VCr₂(010) surface (Cmcm), 6.1-Å-thick slab
functional: DFT-r2SCAN
work function: 4.95 eV

Mg₃Hf₃Zr (P6₃/m), neutral Zr self-interstitial, 28-atom cell, chemical potentials of the pure elements
functional: PET-OMat-S (machine-learned potential)
formation energy: 2.41 eV

Hf₂ZrS₄Se₂ (Cm), 2D form, 1L
functional: rVV10
cleavage energy: 0.37 J/m2

Bi₅SbS₄Te₅ (Cm), 2D form, 1L
functional: SG4
electron affinity: 4.61 eV

Mg₅In (Cmmm), neutral In on the Mg site (site 3 of 3), supercell of 36 atoms
functional: GAM
density of states within about 0.4 eV of the Fermi level: 0.442 states/eV per atom

IrAu₂Zn₅ (I4/mmm)
functional: DFT (LDA)
remark: doubtful: it includes the strain energy of another functional's geometry
formation energy: -0.21 eV/atom

Ta₈Ni(110) surface (I4/mmm), 20.2-Å-thick slab
functional: optPBE-vdW
remark: doubtful: it includes the strain energy of another functional's geometry
surface energy: 2.63 J/m2

ordered Cd₀.₅Zn₀.₅S (P3m1)
functional: HSEsol
theoretical band gap: 2.41 eV

Pt₅Al (P-62m), neutral vacant Al site, supercell of 36 atoms
functional: DFT-HSE06
density of states within about 0.4 eV of the Fermi level: 0.805 states/eV per atom

TeAs₂ (P-3m1), neutral vacant As site (site 1 of 3), supercell of 63 atoms
functional: r2SCAN0
largest spin moment on one atom: 0.076 μB

HfTi₅C₃ (C2/m), neutral vacant Hf site, supercell of 36 atoms
functional: r2SCAN+D3(BJ)-ATM
density of states within about 0.4 eV of the Fermi level: 0.671 states/eV per atom

Hf₄In₂BN(10-10) surface (P-3m1), 14.4-Å-thick slab
functional: DFT-HSE06
remark: doubtful: it includes the strain energy of another functional's geometry
surface energy: 2.35 J/m2

Fe3Si (P63/mmc), In substituting for Si, 16.7% In
functional: MVS
density of states within about 0.4 eV of the Fermi level: 0.608 states/eV per atom
spin polarisation near the Fermi level: -41.17 %
net spin moment of the cell: 44.82 μB
largest spin moment on one atom: 2.597 μB

IrPt2CuAl8 (C222), neutral Al-on-Pt antisite (next to 8 Al and 2 Ir), 36-atom cell, from the pure elements
functional: r2SCAN-L
remark: doubtful: it includes the strain energy of another functional's geometry
formation energy: 1.17 eV

CsH(10-10) surface (P6₃/mmc), 7.4-Å-thick slab
functional: DFT-HSE06
electron affinity: 0.43 eV

MgHf₂In₃ (P4/mmm)
functional: MACE-MPA-0 (machine-learned potential)
formation energy: -0.12 eV/atom

Y₃Au₂Al (P4/mmm), neutral B interstitial defect, supercell of 24 atoms
functional: DFT-PBEsol
density of states within about 0.4 eV of the Fermi level: 0.586 states/eV per atom

CsRbAgAuSSe (P1)
functional: r2SCAN0
remark: doubtful: it includes the strain energy of another functional's geometry
energy of mixing from CsRbAg2SSe and CsRbAu2SSe in the Amm2 structure: -11.04 meV/atom

SrLaPd₂As₂ (P-3m1), Ba-on-Sr substitution, 1-in-4 replacement
functional: DFT-r2SCAN
lattice constant a: 4.356 Å
lattice constant c: 8.548 Å
mean distance from the doped site to its 12 nearest neighbours: 3.386 Å
change in volume per atom: 1.406 %

CsBC2F8 (P21/m)
functional: DFT-HSE06
lattice constant a: 6.080 Å
lattice constant b: 7.611 Å
lattice constant c: 8.296 Å
density: 2.817 g/cm³
mean distance to the nearest neighbour: 1.516 Å
β of the conventional cell: 100.9 °
lab value: a = 5.958, b = 7.628, c = 8.3 Å (X-ray diffraction, on the paper's own axes)

La₄YCu₅(110) surface (P4/mmm), 10.0-Å-thick slab
functional: DFT-PBEsol
surface energy: 0.88 J/m2

PtTe (R-3m), Sn substituting for Te, 1 in 14
functional: rev-vdW-DF2
remark: doubtful: it includes the strain energy of another functional's geometry
substitution energy: 0.19 eV

Ti₂PBi (P6₃/mmc), neutral P on the Bi site, 32-atom cell, chemical potentials of the pure elements
functional: r2SCAN+D3(BJ)+SOC
remark: doubtful: it includes the strain energy of another functional's geometry
formation energy: -0.98 eV

V₄O₂H₇F (P1)
functional: PET-OMat-S (machine-learned potential)
bulk modulus: 62 GPa